orthorhombic SiTi (Cmmm, #65), under +1.2% of biaxial strain in the (100) plane | GGA-PBE | D(E) averaged from about 0.4 eV below to about 0.4 eV above E$_F$ 0.604 states/eV per atom
orthorhombic Ge$_2$Si$_2$TaZr$_3$ (Fmmm, #69) | r²SCAN (remark: doubtful: it includes the strain energy of another functional's geometry) | mixing enthalpy with respect to Pmmm Zr$_2$SiGe and Pmmm Ta$_2$SiGe 17.02 meV per atom
rhombohedral ordered Ge$_{0.125}$Si$_{0.875}$ (R3m, #160), Co$_{\mathrm{Si}}$ center (site 7 of 7), 1 in 28 | GGA-PBE | energy of substitution 1.41 eV
α-quartz BeF2 (P3121), (0001) surface, 8.8 Å film | PBE+D3 (remark: doubtful: it includes the strain energy of another functional's geometry) | surface energy γ 0.94 J/m2
Ga4Al2N3P3 (P3m1), Ge substituting for P (site 1 of 3), 1 in 9 | GGA-PBE | calculated gap between the highest occupied and lowest unoccupied levels 0.000 eV
monoclinic ordered In$_{0.25}$Al$_{0.75}$As (Cm, #8) | GGA-PBE | calculated band gap E$_g$ 1.26 eV
Cu2ZnSnSe4 (I-42m), V substituting for Sn, 1 in 4 | PET-OMat-S (machine-learned potential) | energy of substitution -0.12 eV
trigonal CoCu (P$\bar{3}$m1, #164) | MACE-MPA-0 (machine-learned potential) | c$_{44}$ 49.01 GPa
tetragonal IrNa$_4$O$_4$(0 0 1) surface (I4/m, #87), 7.0 Å film | GGA-PBEsol | mean nearest-neighbour distance 2.077 Å | slab thickness d between the centres of the outermost atoms 4.740 Å | shortest nearest-neighbor distance 1.914 Å
orthorhombic SSeSi (Pban, #50), Br$_{\mathrm{Se}}$ center, 1 in 16 | PBE+D3(BJ) | energy of substitution 0.73 eV
WVS2Te2 (P3m1), I substituting for Te (next to 3 V), 1 in 8 | PET-OMat-S (machine-learned potential) (remark: doubtful: it includes the strain energy of another functional's geometry) | energy of substitution 0.09 eV
hexagonal HfN$_2$Ta(11$\bar{2}$0) surface (P$\bar{6}$m2, #187), 4.5 Å film | GGA-PBEsol | work function Φ 4.01 eV
hexagonal CGe$_5$ (P$\bar{6}$2m, #189), As$_{\mathrm{C}}$ center, 25% As | LDA (remark: doubtful) | D(E) averaged from about 0.4 eV below to about 0.4 eV above E$_F$ 0.171 states/eV per atom
orthorhombic CN$_2$Nb$_2$W (Amm2, #38), Bi$_{\mathrm{Nb}}$ center (next to 2 C and 4 N), 1 in 10 | GGA-PBEsol | energy of substitution 6.63 eV
triclinic Se$_7$Ta$_2$TeW$_2$ (P1, #1), Cl$_{\mathrm{Se}}$ center (site 6 of 7), 1 in 14 | r2SCAN+D3(BJ) | a-axis lattice constant 3.392 Å | cell length b 5.868 Å | unit cell dimension c 13.56 Å | mean distance between the dopant and its 3 nearest neighbours 2.535 Å | volume change per atom -0.896 %
ordered In$_{0.5}$Ga$_{0.5}$Se, Pb$_{\mathrm{In}}$ center in a sheet, 1 in 8 | r2SCAN+rVV10 | M$_{tot}$ per cell 1 μ_B | maximum atom-resolved spin moment 0.145 μ_B
hexagonal CoRh (P$\bar{6}$m2, #187) | r2SCAN+rVV10 | D(E) averaged from about 0.2 eV below to about 0.2 eV above E$_F$ 0.786 states/eV per atom | mean magnitude of the group velocity on the Fermi surface 4.485 10⁵ m/s | near-E$_F$ spin polarization -51.11 % | maximum atom-resolved spin moment 2.188 μ_B
A7 Sb(0001) surface, 18.4 Å film | GGA-PBEsol | D(E) averaged from about 0.2 eV below to about 0.2 eV above E$_F$ 0.123 states/eV per atom
L10 FeNi(1 1 0) surface, 5.3 Å film | GGA-PBE | total magnetic moment per atom 1.78 μ_B/atom
IrPd$_{2}$NiGe$_{2}$ (P2$_{1}$/m), neutral iridium-on-palladium antisite (Ir$_{Pd}$) (7-fold site), 24-atom cell, μ$_{i}$ = μ$_{i}$(pure element) | MACE-MPA-0 (machine-learned potential) | defect formation energy 1.07 eV
hexagonal BN (P$\bar{6}$m2, #187), freestanding sheet, 2 layers | revPBE (remark: doubtful) | IP 5.77 eV
cubic C$_3$GeSn$_4$ (P$\bar{4}$3m, #215) | GGA-PBE | mixing enthalpy with respect to F$\bar{4}$3m SnC and F$\bar{4}$3m SnGe 221.9 meV per atom
orthorhombic BaHfO$_6$SrTi (Pmmm, #47) | GGA-PBEsol | shear modulus (VRH average) 105.3 GPa | E$_{Hill}$ 263.2 GPa | highest Γ-point phonon frequency of the simulation cell 789.2 cm^-1 | Hill-averaged Poisson ratio 0.250 | polycrystalline longitudinal elastic wave velocity v$_l$ 6.754 km s⁻¹ | shear sound speed (polycrystalline) 3.898 km s⁻¹
LaPtGe (I41md), (110) surface, 4.6 Å film | WC | D(E) averaged from about 0.2 eV below to about 0.2 eV above E$_F$ 0.576 states/eV per atom
WC-type NbN (P-6m2) | GGA-PBE | volume 10.9 A^3/atom [experiment: volume 10.44 Å³/atom (diffraction)]
LaAu2 (P6/mmm), (10-11) surface, 5.4 Å film | r²SCAN | surface energy γ 0.81 J/m2
hexagonal MoS$_2$Te$_2$W (P$\bar{6}$m2, #187), V$_{\mathrm{Te}}^{0}$ center, under -0.75% of biaxial strain in the (0001) plane (on the ordered crystal's own axes), 24-atom cell, from the pure elements | optB88-vdW (remark: doubtful: it includes the strain energy of another functional's geometry) | defect formation energy 0.74 eV
NbGeSb (P4/nmm), (100) surface, 9.2 Å film | GGA-PBEsol | calculated band gap E$_g$ 0.00 eV
orthorhombic ordered Ni$_2$Ge$_{0.5}$Si$_{0.5}$(1 0 0) surface (Pmn2$_1$, #31), 5.6 Å film | GGA-PBEsol | mean nearest-neighbour distance 2.313 Å | slab thickness d between the centres of the outermost atoms 4.112 Å | shortest nearest-neighbor distance 2.244 Å
monoclinic GeN$_2$OSi(0 1 0) surface (Cm, #8), 4.5 Å film | HSE06 | IP 7.11 eV
NiCoB2 (P21/m), (001) surface, 16.0 Å film | r²SCAN | work function Φ 4.59 eV
monoclinic Mg$_2$N$_4$SiSn (Pc, #7) | MACE-MPA-0 (machine-learned potential) | K$_0$ 135 GPa